tetragonal CrTiN2 in I41/amd by r²SCAN -> max. atomic moment 2.28 μ_B, saturation magnetization 0.71 T, magnitude of the spin polarization at the Fermi level 21 %, min(E_non-FM) − EFM 61 meV per magnetic atom
orthorhombic RuAs in Pnma by r²SCAN -> max. atomic moment 0.32 μ_B, saturation magnetization 0.00 T, magnitude of the spin polarization at the Fermi level 0.0 %, min(E_non-FM) − EFM -13 meV per magnetic atom
trigonal OsCl4 in P-31m by r²SCAN -> max. atomic moment 1.23 μ_B, saturation magnetization 0.00 T, min(E_non-FM) − EFM -48 meV per magnetic atom
monoclinic CoAlO(AsO4) in C2/c by HSE06 -> max. atomic moment 2.62 μ_B, saturation magnetization 0.00 T, min(E_non-FM) − EFM -2 meV per magnetic atom
LaCoIn5 in P4/mmm by r²SCAN -> max. atomic moment 0.89 μ_B, saturation magnetization 0.00 T, magnitude of the spin polarization at the Fermi level 0.0 %, min(E_non-FM) − EFM -11 meV per magnetic atom
tetragonal CePr2I2Br5 in I4/mmm by r2SCAN+U (remark: 4f moments left out) -> max. atomic moment 1.44 μ_B, saturation magnetization 0.00 T, magnitude of the spin polarization at the Fermi level 0.0 %, min(E_non-FM) − EFM -5.7 meV per magnetic atom
hexagonal YMn6GaGe5 in P-6m2 by r²SCAN -> max. atomic moment 3.26 μ_B, saturation magnetization 0.00 T, magnitude of the spin polarization at the Fermi level 0.0 %, min(E_non-FM) − EFM -35 meV per magnetic atom
rhombohedral Au2AlCrO4 in R-3m by r2SCAN+U -> max. atomic moment 2.42 μ_B, saturation magnetization 0.00 T, min(E_non-FM) − EFM -9 meV per magnetic atom
Cr2Ir3B4 in Cmmm by r²SCAN -> max. atomic moment 1.76 μ_B, saturation magnetization 0.00 T, magnitude of the spin polarization at the Fermi level 0.0 %, min(E_non-FM) − EFM -94 meV per magnetic atom
tetragonal CrVO5 in P4/n by r2SCAN+U -> max. atomic moment 0.55 μ_B, saturation magnetization 0.00 T, min(E_non-FM) − EFM -31 meV per magnetic atom
Sr2FeSnO6 in R-3 by r2SCAN+U -> max. atomic moment 3.59 μ_B, saturation magnetization 0.38 T, magnitude of the spin polarization at the Fermi level 100 %, min(E_non-FM) − EFM 37 meV per magnetic atom
cubic CoCuBe4 in F-43m by r²SCAN -> max. atomic moment 1.22 μ_B, saturation magnetization 0.00 T, magnitude of the spin polarization at the Fermi level 0.0 %, min(E_non-FM) − EFM -3 meV per magnetic atom
MnFeB in C2/m by r²SCAN -> max. atomic moment 2.55 μ_B, saturation magnetization 0.00 T, magnitude of the spin polarization at the Fermi level 0.0 %, min(E_non-FM) − EFM -5 meV per magnetic atom
Cs4NiO2Br3 in C2/m by r2SCAN+U -> max. atomic moment 0.79 μ_B, saturation magnetization 0.00 T, min(E_non-FM) − EFM -1 meV per magnetic atom
AlMoO4 in Cmmm by r2SCAN+U -> max. atomic moment 0.53 μ_B, saturation magnetization 0.00 T, min(E_non-FM) − EFM -46.5 meV per magnetic atom
monoclinic BaV(PO4)2 in C2/m by r2SCAN+rVV10 -> max. atomic moment 0.79 μ_B, saturation magnetization 0.00 T, min(E_non-FM) − EFM -2 meV per magnetic atom
trigonal Ni3TeI5 in P31m by r²SCAN -> max. atomic moment 1.35 μ_B, saturation magnetization 0.00 T, min(E_non-FM) − EFM -11.5 meV per magnetic atom
hexagonal BeTi2O3 in P-62m by r2SCAN+U -> max. atomic moment 1.13 μ_B, saturation magnetization 0.00 T
CoGa2O4 in Imma by r2SCAN+U+rVV10 -> max. atomic moment 2.58 μ_B, saturation magnetization 0.00 T, min(E_non-FM) − EFM -8 meV per magnetic atom
Co2IBr3 in P2221 by r²SCAN -> max. atomic moment 2.46 μ_B, saturation magnetization 0.00 T, min(E_non-FM) − EFM -39 meV per magnetic atom
NiI2 in Pnma by r2SCAN+rVV10 -> max. atomic moment 1.37 μ_B, saturation magnetization 0.00 T, min(E_non-FM) − EFM -55 meV per magnetic atom; vs experiment: NiI2 (R-3m): ordered moment 1.6 μB (for Ni, 4.2 K, neutron diffraction)
triclinic Mn4Al11 by PBE -> max. atomic moment 1.15 μ_B, saturation magnetization 0.00 T, min(E_non-FM) − EFM -5 meV per magnetic atom
tetragonal Sr3Fe2O5(OH)2 in I4/mmm by PBE -> max. atomic moment 3.19 μ_B, saturation magnetization 0.00 T, min(E_non-FM) − EFM -280 meV per magnetic atom
TiSiSe3 in R-3 by HSE06+D3 -> max. atomic moment 0.82 μ_B, saturation magnetization 0.00 T, min(E_non-FM) − EFM -9 meV per magnetic atom
CsMnO2 in C2/c by r2SCAN+U -> max. atomic moment 3.18 μ_B, saturation magnetization 0.00 T, min(E_non-FM) − EFM -39 meV per magnetic atom
triclinic LiCoBO3 in P-1 by r²SCAN -> max. atomic moment 2.46 μ_B, saturation magnetization 0.00 T, min(E_non-FM) − EFM -5 meV per magnetic atom
Cs2VF4 in I4/mmm by r2SCAN+U -> max. atomic moment 2.27 μ_B, saturation magnetization 0.00 T, min(E_non-FM) − EFM -17 meV per magnetic atom
orthorhombic Rb2NaTiF6 in Immm by r2SCAN+U (remark: the magnetic order is undecided) -> max. atomic moment 0.72 μ_B, saturation magnetization 0.08 T, min(E_non-FM) − EFM 0.0 meV per magnetic atom
tetragonal Rb3CuF5 in I4/mcm by r²SCAN (remark: the magnetic order is undecided) -> max. atomic moment 0.74 μ_B, saturation magnetization 0.07 T, min(E_non-FM) − EFM 0.0 meV per magnetic atom
VMnSi4 in P4/mmm by PBE -> max. atomic moment 0.74 μ_B, saturation magnetization 0.00 T, magnitude of the spin polarization at the Fermi level 0.0 %, min(E_non-FM) − EFM -9 meV per magnetic atom
tetragonal BaCuO2 in I4/mmm by r²SCAN -> max. atomic moment 0.61 μ_B, saturation magnetization 0.00 T, magnitude of the spin polarization at the Fermi level 0.0 %, min(E_non-FM) − EFM -34 meV per magnetic atom
monoclinic Cs2NiO3 in C2/c by r2SCAN+U -> max. atomic moment 1.21 μ_B, saturation magnetization 0.20 T